Calculated properties

We ran r²SCAN50 on tetragonal CGe<sub>2</sub>Si<sub>5</sub> (space group I-42m, No. 121) and found that its theoretical band gap is 2.78 eV. We ran PET-OMAD-S (machine-learned potential) on rhombohedral KRbCdSnCl<sub>6</sub> (space group R3, No. 146) and found that its volume is 29.2 Å³ per atom. We ran rVV10 on PbWS4 (space group P1) and found that its lattice constant a is 3.485 Å, its lattice constant b is 6.132 Å, its lattice constant c is 6.895 Å, its density is 6.199 g/cm³, its mean distance to the nearest neighbour is 2.466 Å and its mean distance from Pb to its 6 nearest neighbours is 2.931 Å. When Nb3In (space group Cmmm) is calculated with GGA-PBEsol, the density of states within about 0.2 eV of the Fermi level is 0.985 states/eV per atom, the mean Fermi velocity is 4.282 10⁵ m/s, the Drude plasma energy (mean over directions) is 5.826 eV and the resistivity times mean free path, ρλ (mean over directions) is 7.894 10⁻¹⁶ Ω m². When trigonal MgZn<sub>2</sub>S<sub>2</sub>Te (space group P3m1, No. 156) is calculated with r2SCAN meta-GGA, the electron effective mass is 0.20 electron masses. When orthorhombic Cu<sub>2</sub>HgSiSe<sub>2</sub>S<sub>2</sub> (space group Fmm2, No. 42) is calculated with HSE06 hybrid DFT, the electron effective mass is 0.17 electron masses. We ran PET-OMat-S (machine-learned potential) on wurtzite BeTe (2 GPa) (remark: without LO-TO splitting) and found that its highest zone-center phonon is 522 cm⁻¹. In experiments on BeTe (F-43m), the highest zone-centre phonon is 461 cm⁻¹ (film, Raman scattering). We ran HSE06 hybrid DFT on tetragonal PbO<sub>2</sub> (space group I4/m, No. 87) (-4.5% axial strain in the [110] direction) and found that its lattice constant c is 3.364 Å, its density is 7.769 g/cm³, its mean distance to the nearest neighbour is 2.146 Å, its shortest distance from Pb to its first shell of neighbours is 2.132 Å, its longest distance from Pb to its first shell of neighbours is 2.199 Å and its mean transverse strain is 1.347 %. Experimentally, unstrained PbO2 (P42/mnm) has a density of 9.38 g/cm³ (given as specific gravity). We ran r2SCAN meta-GGA on hexagonal HfPtGa (space group P6<sub>3</sub>/mmc, No. 194) (remark: without LO-TO splitting) and found that its highest zone-center phonon is 226 cm⁻¹. When LaZr2CoIr (space group Cmcm) is calculated with BLYP, the density of states within about 0.2 eV of the Fermi level is 0.747 states/eV per atom. We ran AM05+SOC on tetragonal MgNiO<sub>2</sub> (space group I4<sub>1</sub>/amd, No. 141) (+2% (001) biaxial strain, out-of-plane dimension fixed) (remark: not the ground state) and found that its density of states within about 0.2 eV of the Fermi level is 0.428 states/eV per atom, its largest spin moment on one atom is 1.319 μB and its largest orbital moment on one atom, in size is 0.148 μB. When Sr2PdH4 (space group I4/mmm) is calculated with HSE06 hybrid DFT, the elastic Debye temperature is 286.5 K. When Cu3Au3Ga2 (space group Fmmm) is calculated with PET-OMAD-S (machine-learned potential), the bulk modulus is 133 GPa. We ran r2SCAN meta-GGA on Sn6SiO8 (space group F-43m) (+1.12% shear strain between [110] and [001]) and found that its mean distance to the nearest neighbour is 1.933 Å, its shortest distance from O to its first shell of neighbours is 1.633 Å and its longest distance from O to its first shell of neighbours is 2.099 Å. We ran GGA-PBEsol on monoclinic CuBOSe (space group Cc, No. 9) and found that its lowest optical phonon at the zone centre (negative if imaginary) is 35.54 cm⁻¹. When tetragonal Zr<sub>4</sub>RuRh (space group P4/mmm, No. 123) is calculated with GGA-PBEsol (remark: without LO-TO splitting), the highest zone-center phonon is 240 cm⁻¹. We ran HSE06 hybrid DFT on HfTiSi2S8 (space group I-4m2) and found that its theoretical band gap is 1.84 eV. We ran GGA-PBEsol on monoclinic InGa<sub>2</sub>BAsP<sub>3</sub> (space group Cm, No. 8) and found that its formation energy is -0.11 eV per atom. We ran DFT-LDA on KRb3Br3ClF4 (space group Amm2) and found that its electron effective mass is 1.02 electron masses. When In4NSb3 (space group Amm2) is calculated with DFT-LDA, the theoretical band gap is 0.00 eV. We ran DFT-LDA on tetragonal TaTiSb (space group P4/nmm, No. 129) and found that its formation energy is -0.13 eV per atom. When Lu2TaNbSe8 (space group C2) is calculated with r2SCAN meta-GGA, the density is 7.175 g/cm³, the mean distance to the nearest neighbour is 2.562 Å, the lattice constant a is 8.088 Å, the lattice constant b is 14.03 Å, the lattice constant c is 6.394 Å and the β of the conventional cell is 126.8 °. We ran HSE06+D3 on monoclinic Sr<sub>4</sub>SeSBr<sub>4</sub> (space group C2/m, No. 12) and found that its highest zone-centre vibration of the computed cell is 210.9 cm⁻¹ and its energy of mixing from Sr2SeBr2 and Sr2SBr2 in the R-3m structure is 2.668 meV/atom. We ran DFT-LDA on CClF3 (space group Cmc21) and found that its theoretical band gap is 6.62 eV.